Simulation summary

PBE predicts that cubic intermetallic LiAu (Fd$\bar{3}$m, No. 227) has a heat of formation of -0.49 eV/atom.

r²SCAN+rVV10 gives tetragonal TaO$_2$F (P4/mmm, No. 123) a net magnetization of 0.00 μB per atom.

As measured, GeO2 (P3121) has a volume of 13.54 Å³/atom (298 K, diffraction). r²SCAN+U predicts that hexagonal GeO$_2$ has a volume of 13.6 Å^3/atom.

PBEsol+DMFT at 600 K, paramagnetic predicts that NaRuO2 (Fd-3m) (double counting: following, kelvin: 600) has a DMFT-calculated electronic gap of the paramagnet of 0.0 eV, a ratio of the DMFT effective mass to the band mass of 2.8, a Sommerfeld parameter γ per f.u. in dynamical mean-field theory (DMFT) of 84.1 mJ/(mol K²), a largest long-time local moment (z component, paramagnetic DMFT) of 0.8 μ_B and a largest DMFT instantaneous on-site magnetic moment (z component) of 1.38 μ_B.

r²SCAN+U gives FeReF6 (P-1) a maximum local magnetic moment of 3.48 μ_B, a saturation magnetization of 0.11 T and an energy of the lowest non-ferromagnetic order relative to the ferromagnetic state of -37.6 meV per magnetic atom.

r²SCAN gives filled skutterudite BaIr$_4$As$_{12}$ a net magnetization of 0.00 μB per atom.

r²SCAN+rVV10 gives ZnMnS2 (Pna21) a crystallographic density D$_x$ of 3.78 g cm⁻³, an E$_{hull}$ (compound itself excluded from the hull) of 12 meV/atom and a crystal binding energy relative to isolated atoms of 3.85 eV/atom.

PBE against the same mixture gives Cr2(CN2)3 (R-3c) (compare: mixture) a formation energy from competing phases (GGA-PBE) of 115 meV/atom.

r²SCAN predicts that trigonal Hf$_2$N$_2$Te (P$\bar{3}$m1, No. 164) has a heat of formation of -1.63 eV/atom.

PBE predicts that Cr3Re (Pm-3n) has a crystallographic density D$_x$ of 11.20 g cm⁻³, a crystal binding energy relative to isolated atoms of 5.00 eV/atom and a total density of states (TDOS) at E$_F$ of 1.15 per eV per atom.

PBE gives monoclinic Ni$_3$SiSe (P2$_1$/m, No. 11) (compare: mixture) an equilibrium volume V$_0$ (GGA-PBE) of 14.52 Å^3/atom, an energy of formation calculated with the PBE functional of -0.410 eV/atom and a highest PBE-calculated magnetic moment on any atom of 0.00 μ_B.

r²SCAN gives tetragonal manganese gallium phosphide (MnGa$_4$P$_5$) (I$\bar{4}$, No. 82) a heat of formation of -0.43 eV/atom.